DFT results

Li6MgIn2 (Pnnm) | r²SCAN | volume per atom: 18.5 A^3/atom
LiCa3OsO6 (R-3c) | r²SCAN | volume per atom: 12.1 A^3/atom; vs lab value: volume = 12.17 Å³/atom (290 K, diffraction)